DFT results

crystal; symmetry; case; functional; remark; volume [Å³ per atom]; experimental value
half-Heusler LiMgP; -; -; rSCAN; -; 17.9; -
NaAlSe2; C2; [010] axis strained uniaxially by -2.4%; DFT-PBEsol; -; 36.1; unstrained NaAlSe2 (C2/c): volume 24.88 Å³/atom (diffraction)
In2Ge2ScGaSe6; C2; -; PET-MAD-S 1.6 (machine-learned potential); -; 24.2; -
silver gallium oxide; C2/m; -; DFT-r2SCAN; -; 12.0; AgGaO2 (Pna21): volume 13.59 Å³/atom (293 K, diffraction)
B3P2Sb; P-4m2; -; DFT-PBEsol; -; 13.5; -
Pt3Rh; Pm-3m; pressure: 4 GPa; MS0; -; 14.2; -
HgMg3STe3; Amm2; -; vdW-DF2; -; 34.0; -
Sr2Sc; R-3m; -; r2SCAN+SOC; -; 42.3; -
Ga4AlN4As; I-4m2; -; DFT-HSE06; -; 13.0; -
NbAu; Cmme; -; r2SCAN+SOC; -; 17.6; -
YTaAl; P4/nmm; -; optB88-vdW; -; 22.4; -
yttrium orthoaluminate; R-3c; -; rMS-RPBEl; -; 10.4; YAlO3 (P63/mmc): volume 12.34 Å³/atom (diffraction)
lutetium oxyorthosilicate; C2/c; -; r2SCAN+rVV10; -; 11.0; Lu2SiO5 (P21/c): volume 12.04 Å³/atom (diffraction)
ordered HgS0.5Se0.5; R3m; -; Stillinger-Weber (force field); -; 26.6; -
Mg2CdZn3Te6; P3m1; -; MACE-MPA-0 (machine-learned potential); -; 25.7; -
PdAuSn4; P4/mmm; -; DFT-PBEsol; -; 23.5; -
Hf2TaSn; Cmcm; -; rev-vdW-DF2; -; 20.8; -
La2AlTe; Cmcm; -; r2SCAN+D4; -; 32.2; -
BaCdO2; P3121; -; mBEEF; -; 20.0; BaCdO2 (Pnma): volume 16.86 Å³/atom (diffraction)
ordered YSb0.5As0.5; P4/mmm; -; DFT-r2SCAN; -; 27.4; -
Al3BN2P2; P-4m2; ε_biax = +0.8% in the (001) plane; optB88-vdW; -; 13.2; -
ordered Ga0.4Sc0.6N; R3m; -; DFT-r2SCAN; -; 13.2; -
Sr2ZnAl3; Cm; -; DFT-r2SCAN; -; 24.6; -
HgCN2; P21/c; -1.2% uniaxial strain along [001]; rVV10; -; 15.6; unstrained HgCN2 (P21/c): volume 15.25 Å³/atom (diffraction)
InGaAl2N4; Amm2; -1% biaxial strain in the (001) plane; DFT-r2SCAN; -; 11.8; -
CuAgB2S4; I-4; -; DFT-r2SCAN; -; 15.1; -
AuPd2In; I4/mmm; -; AM05; -; 16.2; -
CuAuCdGeS3Te; P1; pressure: 1 GPa; DFT-PBEsol; -; 22.0; -
Ta2Al5Co; Cmmm; -; DFT-PBEsol; not the ground state; 15.1; -
CsLiZrF6; P312; -; DFT (LDA); -; 17.1; -
V2AlZn5; C222; -; DFT-HSE06; -; 15.1; -
SrCuTeF; P4/nmm; [100] axis strained uniaxially by +2.4%; DFT-r2SCAN; -; 20.9; -